Calculated properties

Task: estimate the DFT-PBE result for Al2PAs [R3m] (at 2 GPa).
Answer: wavenumber of the lowest-lying optical phonon at the Brillouin zone centre (negative if imaginary) 86.85 cm⁻¹

Task: estimate the SevenNet-0+D3(BJ) (machine-learned potential) result for Hf5S6Se4 [Cm] (-3% biaxial strain in the (001) plane).
Answer: energy difference ΔE with respect to the unstrained lattice 18.47 meV per atom and average in-plane normal stress (+ tensile, − compressive) -4.537 GPa

Task: estimate the WC result for TaRuIrCo [Pmmm].
Answer: density of states within about 0.2 eV of the Fermi energy 0.855 states/eV per atom and mean Fermi velocity ⟨v$_{F}$⟩ 3.855 10⁵ m/s

Task: estimate the DFT (r2SCAN) result for MgTi$_{4}$O$_{8}$ [R$\bar{3}$m] (-1.6% biaxial strain in the (0001) plane).
Answer: lattice constant a 5.891 Å, lattice constant c 14.30 Å, ρ$_{calc}$ 3.986 g/cm³, mean nearest-neighbour distance 1.989 Å, shortest center-to-vertex distance in the Mg coordination polyhedron 2.115 Å and maximum first-shell bond length around magnesium 2.115 Å

Q: What does DFT-PBEsol give for ε-Ag$_{3}$Sn (+0.8% biaxial strain in the (001) plane)?
A: The maximum first-shell bond length around silver is 2.999 Å.

Q: What does PBE+D3 give for InS [C2/m] (remark: doubtful: it relaxed to a cell whose proportions differ from the given one's by over 8%)?
A: The volume is 24.8 Å3/atom.
Experiment gives InS (Pnnm) a volume of 23.29 Å³/atom (diffraction).

Q: What does SevenNet-0 (machine-learned potential) give for Mg$_{2}$ZrTiO$_{6}$ [R3]?
A: The bulk modulus K is 148 GPa.

Q: What does PBE0@PBE give for MgZnSe$_{2}$ [R3m]?
A: The theoretical minimum vertical band gap is 3.374 eV.